First-principles data

Within PET-MAD-S 1.6 (machine-learned potential), CsCuF₅ [#12] (cell parameters taken from CsAgF₅) is found to have a wavenumber of the lowest-lying optical phonon at the Brillouin zone centre (negative if imaginary) of 55.50 1/cm.
Within SCAN+rVV10, Li2GaBS4 [I-4] is found to have a calculated energy band gap of 3.39 eV.
Within PET-OMAD-S (machine-learned potential), Cs₂LiInF₆ [#164] (shear strain of +2.25% between the [112̄0] and [0001] directions) is found to have an energy difference ΔE with respect to the unstrained lattice of 0.133 meV per atom and a tangential stress of 0.102 GPa.
Within r²SCAN, TiCu₃ [#123] is found to have an E_form of -0.02 eV/atom.
Within PBEsol, Co₅Al₂ [#166] is found to have a K_0 of 199 GPa.
Pb₄SSeTe₂ [#6] was studied in r²SCAN+rVV10, where its direction-averaged hole mass m_h (harmonic mean) equals 0.146 m₀.
Within HSE06, MgCuZn₂ [#194] (remark: doubtful: it includes the strain energy of another functional's geometry) is found to have an E_form of -0.07 eV/atom.
Sr6ZrO8 [Fm-3m] (at 6 GPa) was studied in SCAN+rVV10, where its volume per atom equals 16.4 Å³ per atom.
Within HISS, Ti3Co2Ir3 [P-62m] is found to have a volume per atom of 13.4 Å³ per atom.
Cu₂HgIn₂Se₅ [#8] was studied in PBEsol, where its volume per atom equals 25.0 Å³ per atom.
Mg₂CdZnSe₄ [#25] was studied in r²SCAN, where its mass density equals 4.338 g/cc, its mean nearest-neighbor separation equals 2.526 Å, its a equals 4.180 Å, its lattice parameter b equals 8.410 Å, its c-axis length equals 5.905 Å and its Se–neighbour distance averaged over the 4 closest atoms equals 2.566 Å.
GaAlN₂ [#166] (under 8 GPa) was studied in DD-RSH-CAM, where its calculated energy band gap equals 4.62 eV.
Within PBEsol0, Ca₄Si₂Se₇S [#6] (biaxial ε_∥ = +1.6%, (100) plane) is found to have a calculated energy band gap of 4.02 eV.
ruthenium diboride (RuB₂) [#59] (biaxial ε_∥ = -0.5%, (100) plane) was studied in PBEsol, where its calculated energy band gap equals 0.00 eV. Measurements on unstrained RuB2 (Pmmn) find a band gap of 0 eV (a metal, no gap).
Within PET-OMAD-S+D3(BJ) (machine-learned potential), Ba₂Cu₂Cd₂S₅ [#12] (under uniaxial strain of +2% in the [001] direction) is found to have an energy difference ΔE with respect to the unstrained lattice of 2.000 meV per atom and a uniaxial stress (tension positive) of 1.434 GPa.
Ta₃Mo₅ [#65] was studied in HSE06, where its E_form equals -0.18 eV/atom.
Within PBEsol, ScNaSSe [#160] is found to have a calculated direct band gap of 2.065 eV.
Within HSE06, BaGaSi [#187] is found to have a density of states within about 0.2 eV of the Fermi energy of 0.356 states/eV per atom and a Fermi velocity averaged over the Fermi surface of 6.060 10⁵ m/s.
TiNiAgAl [#216] (under 8 GPa) was studied in PBEsol, where its wavenumber of the lowest-lying optical phonon at the Brillouin zone centre (negative if imaginary) equals 124.6 1/cm.
Within Stillinger-Weber (force field), Zn₄SSe₃ [#156] (remark: without LO-TO splitting) is found to have an ω_max(Γ) of 439 1/cm.
CoMnO₃ [#146] was studied in PBEsol, where its wavenumber of the lowest-lying optical phonon at the Brillouin zone centre (negative if imaginary) equals 235.2 1/cm.
FrOsF₆ [#148] was studied in r²SCAN (remark: without LO-TO splitting), where its ω_max(Γ) equals 673 1/cm.
InAlPSb [#6] was studied in HSE06, where its E_form equals -0.32 eV/atom.
Within PET-OMAD-S+D3(BJ) (machine-learned potential), Ga₃AlPAs₃ [#38] (biaxial ε_∥ = -0.75%, (001) plane) is found to have a volume per atom of 21.3 Å³ per atom.